rhombohedral BaO3Ti, (0001) biaxial strain, ε∥ = +3%, ε⊥ = 0
functional: DFT (PBE)
remark: without LO-TO splitting
top optical phonon: 551 cm⁻¹
measured: unstrained BaO3Ti (R3m): highest zone-centre phonon = 522 cm⁻¹ (single crystal, Raman scattering)

NbP (space group I41md), uniaxially strained by -1% along [110]
functional: WC
lowest optical phonon at the zone centre (negative if imaginary): 185.8 cm⁻¹

ordered ZrGe0.5Si0.5S (space group P-4m2), -1.6% biaxial strain parallel to (001)
functional: DFT (PBEsol)
strain normal to the (001) plane: 1.001 %

Ga2InO6Sc (space group R3)
functional: DFT (PBE)
remark: doubtful
hole mass (harmonic mean over directions): 1.904 m_e

Ga3N4Sb (space group Pm)
functional: GFN1-xTB (tight binding)
remark: without LO-TO splitting
top optical phonon: 553 cm⁻¹

IrSi (space group Pm-3m)
functional: SevenNet-0 (machine-learned potential)
volume: 13.4 Å³ per atom
measured: IrSi (Pnma): volume = 13.99 Å³/atom (diffraction)

ordered Sc0.5Al0.5N (space group P3m1), constrained to the InAlN2 lattice
functional: hybrid DFT (HSE06)
computed smallest direct gap: 4.168 eV

SSeSn (space group C2)
functional: revPBE+D3
remark: doubtful: it includes the strain energy of another functional's geometry
energy of formation: -0.43 eV per atom

KNaMgF4 (space group I4mm)
functional: DFT (PBEsol)
volume: 13.7 Å³ per atom

Cd2Zn2S3Se (space group P3m1)
functional: DFT (PBE)
lowest optical phonon at the zone centre (negative if imaginary): 34.43 cm⁻¹

C2SiTi (space group R3m)
functional: DFT (PBEsol)
hole mass (harmonic mean over directions): 1.383 m_e

Ge3C (space group P3m1), +1.12% shear strain between [11-20] and [1-100]
functional: DFT (PBE)
mean distance to the nearest neighbour: 2.165 Å
shortest distance from C to its first shell of neighbours: 2.007 Å
longest distance from C to its first shell of neighbours: 2.205 Å

AsGa2N (space group P3m1), constrained to the Ga2NP lattice
functional: revTPSS
density of states within about 0.2 eV of the Fermi level: 0.123 states/eV per atom

ordered Ga0.5In0.5N (space group P3m1)
functional: DFT (r2SCAN)
computed smallest direct gap: 0.660 eV
measured: Ga0.5In0.5N (alloy, wurtzite, P63mc): band gap = 1.75 eV (film, 295 K, optical absorption)

Pb6MgSe7 (space group R-3m)
functional: DFT (PBEsol)
energy of formation: -0.62 eV per atom

C5Mo2Si3 (space group P3m1)
functional: revTPSS
density of states within about 0.2 eV of the Fermi level: 0.334 states/eV per atom